Simulation summary

LDA run on C₇H₇Cl₂CuN₇ [P1̄] finished: largest local spin magnetic moment μ_spin = 0.487 Bohr magnetons
PBEsol run on KO [P63/mmc] finished: static dielectric constant κ = 9.3
HISS run on carbon dioxide-III [Cmce], at 4 GPa finished: calculated Eg^dir = 10.41 eV, hole effective mass (harmonic mean over directions) = 2.067 mₑ
r2SCAN run on Bi₃NiCo₂La₉ [P3̄m1], +2.4% uniaxial strain along [1-100], other dimensions held finished: E_strain = -0.292 meV per atom, uniaxial stress (tension positive) = 0.544 GPa
MS-PBEl run on In₃Se₂S [P3m1] finished: hole effective mass (harmonic mean over directions) = 0.311 mₑ
OFR2 run on GaInAsSb [P4/mmm] finished: calculated electronic band gap = 0.00 eV
PBEsol run on CdPb₃S₄ [R3̄m] finished: hole effective mass (harmonic mean over directions) = 0.284 mₑ, modulus of rigidity (Hill average) = 26.49 GPa, polycrystalline Young's modulus (Hill) = 70.02 GPa, C11 = 96.19 GPa, C12 = 49.53 GPa
HSE12s run on YAg [Cmcm] finished: calculated electronic band gap = 0.00 eV; vs measured: YAg (B2 (CsCl type), Pm-3m): band gap = 0 eV (a metal, no gap)
SevenNet-0 (machine-learned potential) run on Pt₇Co [Fm3̄m], -2% biaxial strain in the (001) plane finished: volume per atom = 15.1 Å^3/atom
HSE06 run on TaRbCl₆ [C2/m] finished: enthalpy of formation = -1.65 eV atom⁻¹; vs measured: TaRbCl6 (phase not stated): formation enthalpy = -1363.9 kJ/mol (single crystal, 298 K)
PET-OMat-S (machine-learned potential) run on rocksalt cadmium(II) oxide, on the lattice of CaO finished: bulk modulus = 107 GPa; vs measured: unstrained CdO (monteponite, Fm-3m): bulk modulus = 148 GPa (298 K, isothermal, K' fixed at 4)
r2SCAN run on Pt2Ni3TiAl6 [Amm2] finished: density = 7.995 g cm⁻³, avg. NN distance rNN = 2.523 Å, a-axis length = 2.844 Å, b lattice parameter = 6.600 Å, c = 17.18 Å, Ti-site bond length averaged over the 14 nearest neighbours = 2.838 Å
r2SCAN run on BaCu2Se2 [Pnma], +3% biaxial strain in the (001) plane, other dimensions held finished: calculated electronic band gap = 0.87 eV; vs measured: BaCu2Se2 (Pnma): optical gap = 1.8 eV (roughly, at room temperature, by optical transmission and diffuse reflectance, on a polycrystal)
SevenNet-l3i5 (machine-learned potential) run on MnRh2Ga4 [P4/mmm] finished: C11 = 168.0 GPa, C12 = 91.75 GPa, C13 = 113.1 GPa, C33 = 154.0 GPa, C44 = 24.89 GPa
MS-PBEl run on Zn2GaMg [Pmma] finished: mean density of states in a window of roughly ±0.2 eV centred on EF = 0.304 states/eV per atom
LDA run on Sc5Co4Pb [P4/mmm] finished: volume per atom = 15.8 Å^3/atom
r2SCAN run on PtAl₂ [Cmc2₁] finished: mean density of states in a window of roughly ±0.2 eV centred on EF = 0.250 states/eV per atom
r2SCAN+D3(BJ) run on C₁₀H₈As₃O₆Nb [C2] finished: electron effective mass = 1.02 mₑ
optB88-vdW run on Ta4Te7S [Pm], +3% biaxial strain in the (001) plane finished: calculated electronic band gap = 0.00 eV
r2SCAN run on HfY₂MgO₆ [R3] finished: enthalpy of formation = -3.72 eV atom⁻¹
r2SCAN run on Ni₆Pd [R3̄m], on the lattice of FeNi6 finished: mean density of states in a window of roughly ±0.2 eV centred on EF = 1.225 states/eV per atom, spin polarisation of the electronic states near the Fermi level = -76.00 %, largest local spin magnetic moment μ_spin = 0.779 Bohr magnetons
r2SCAN run on GaNi₃ [I4/mmm], +1.5% uniaxial strain along [110] finished: a-axis length = 3.676 Å, c = 6.568 Å, density = 9.199 g cm⁻³, avg. NN distance rNN = 2.465 Å, shortest Ga–X distance (X in the first shell) = 2.465 Å, maximum first-shell bond length around gallium = 2.614 Å
r2SCAN+D3(BJ) run on CF₂OS [P2₁/c], -0.75% biaxial strain in the (010) plane finished: volume per atom = 15.1 Å^3/atom
WC run on CuBi2PtO6 [R3] finished: mean density of states in a window of roughly ±0.2 eV centred on EF = 0.492 states/eV per atom, spin polarisation of the electronic states near the Fermi level = -54.04 %, largest local spin magnetic moment μ_spin = 0.412 Bohr magnetons